DFT results

compound & symmetry & case & theory & remark & result & measured \\
\hline
MnPdTe & R3m & iron-on-manganese substitution, sublattice concentration 1/8 & r²SCAN & doubtful: it includes the strain energy of another functional's geometry & substitution energy 1.45 eV & - \\
Nb14ZnSn & P4/mmm & - & r2SCAN+SOC & - & density of states N(E) averaged over approximately EF ± 0.4 eV 1.014 states/eV per atom & - \\
Hf3TiSe8 & R-3m & - & r2SCAN+rVV10 & - & theoretical energy band gap 0.31 eV & - \\
zirconium diselenide & Pca2_1 & (100) face, 13.3-Å-thick slab & r²SCAN & - & ionization energy 4.35 eV & ZrSe2 (P-3m1): ionisation energy 6.12 eV (single crystal, (001) face, photoemission) \\
NbW2Mo4 & I4mm & (100) face, 7.9-Å-thick slab & HISS & doubtful: it includes the strain energy of another functional's geometry & surface energy per unit area 4.26 J m⁻² & - \\
Mg2VI6 & P-31m & - & r2SCAN+D3(BJ) & - & magnetic moment 0.33 Bohr magnetons per atom & - \\
WTiMo2S8 & P3m1 & niobium-on-molybdenum substitution (site 1 of 2), sublattice concentration 1/6 & r2SCAN+D3(BJ) & - & lattice constant a 3.221 angstrom; unit cell dimension c 24.39 angstrom; average distance from the impurity site to the 6 nearest atoms 2.446 angstrom; change in average atomic volume 0.490 % & - \\
Ca2Zn2Bi3 & P-1 & - & r²SCAN & - & density of states N(E) averaged over approximately EF ± 0.4 eV 0.115 states/eV per atom & - \\
Y2Pd9Te & P4/mmm & Sc substituting for Y, 1 in 4 & BEEF-vdW & - & density of states N(E) averaged over approximately EF ± 0.4 eV 0.490 states/eV per atom & - \\
MgPbSe2 & C2/m & (100) surface, 4.0 Å film & WC & - & ionization energy 4.90 eV & - \\
Ti2V3Fe & R-3m & neutral titanium-on-vanadium antisite, cell size N_atoms = 24 & HSE & - & density of states N(E) averaged over approximately EF ± 0.4 eV 0.739 states/eV per atom & - \\
LaRhAgGa2 & Cmme & copper-on-silver substitution, sublattice concentration 1/6 & GGA-PBEsol & - & substitution energy -0.26 eV & - \\